Computed values

According to HSEsol, defect chalcopyrite cadmium gallium telluride in I-4 has a theoretical minimum direct band gap of 1.98 eV, a density of 5.75 g/cm^3 and an energy relative to competing phases of -17 meV/atom. When it is measured, the density is 5.63 g/cm³ (thiogallate type, directly measured density).
According to r²SCAN, monoclinic Rb2CoMnS4 in C2 has a largest local moment of 3.14 Bohr magnetons, a magnetization of 0.00 T and a magnetic energy difference ΔE = E_other − E_FM (lowest-energy other order) of -261 meV per magnetic atom.
At the r²SCAN level, tetragonal FeGa2Se4 in I-4 shows a ΔH_f of -0.61 eV/atom.
According to r2SCAN+U, monoclinic NiVO3 in Cc has a net spin moment of 0.00 μB per atom.
According to PBE, hexagonal ErGa2 in P6/mmm has a volume per atom of 20.6 Å3/atom. Experiment gives it a volume of 20.66 Å³/atom (diffraction).
According to r2SCAN+rVV10, orthorhombic PtPoO4 in Cmmm has a volume per atom of 13.0 Å3/atom.
According to a learned potential, quasi-harmonic to first order, on a structure that the potential relaxed and DFT didn't, Cu4SiAs2P6 in P-1 has an average linear thermal expansion coefficient at 300 K (machine-learning potential) of 10.7 ×10⁻⁶ K⁻¹, a linear thermal expansivity α averaged over 300–1000 K with a machine-learned force field of 11.6 ×10⁻⁶ K⁻¹, a MLIP-predicted mode-averaged Gruneisen parameter at T = 300 K of 1.35 and a thermal pressure coefficient at 300 K from a machine-learning potential of 2.87 MPa/K.
According to HSE06, trigonal CsLa3O4F2 in P-3m1 has a net spin moment of 0.00 μB per atom.
At the HSE06+D3 level, ZnAsO2Br in P1 shows a ΔH_f of -1.20 eV/atom.
At the HSEsol level, tetragonal Cs2Cu2TiSe4 in P42/mcm shows a theoretical minimum direct band gap of 2.69 eV, a density of 5.22 g/cm^3 and an energy relative to competing phases of -59 meV/atom.
According to HSE06, LuCl3 in C2/m has a theoretical band gap E_g of 6.45 eV.
At the r2SCAN+U level, monoclinic FeS2O6F2 in C2 shows a density of 2.84 g/cm^3 and an energy relative to competing phases of 29 meV/atom.
At the r²SCAN level, Na2AgF4 in P21/c shows a density of 4.08 g/cm^3, an energy relative to competing phases of 13 meV/atom and a cohesive energy of 3.48 eV/atom.
At the r2SCAN+rVV10 level, triclinic Th2I5BrCl2 in P1 shows a net spin moment of 0.00 μB per atom.
According to HSE06, RbBa2IO6 in Fm-3m has a theoretical minimum direct band gap of 4.96 eV.
According to r²SCAN, orthorhombic KCuFeSe2 in Cccm has a largest local moment of 3.29 Bohr magnetons, a magnetization of 0.00 T and a magnetic energy difference ΔE = E_other − E_FM (lowest-energy other order) of -26 meV per magnetic atom.
According to r2SCAN+rVV10, cubic silver monoiodide in Fm-3m has a net spin moment of 0.00 μB per atom.
According to r²SCAN, rhombohedral Ni3GeBiS2 in R-3m has a volume per atom of 16.5 Å3/atom.
According to r²SCAN, rhombohedral VCr4Al2C3 in R-3m (non-spin-polarized) has a density of 5.49 g/cm^3, a cohesive energy of 5.01 eV/atom and a DOS at E_F of 0.80 per eV per atom.
At the r²SCAN level, hexagonal burnt lime in P63/mmc shows a net spin moment of 0.00 μB per atom.
According to r²SCAN, tetragonal ZrNbNi4Si4 in P4/mmm has a volume per atom of 13.2 Å3/atom.
At the GW (G₀W₀@r2SCAN) level, ZnS2O7 in P21 shows a theoretical band gap E_g of 8.77 eV.
At the r²SCAN level, tetragonal SrPd2AuSb in P4/nmm shows a net spin moment of 0.00 μB per atom.
At the PBE level, cubic barium yttrium ruthenium oxide in Fm-3m shows a volume per atom of 14.8 Å3/atom. Experiment gives it a volume of 14.50 Å³/atom (diffraction).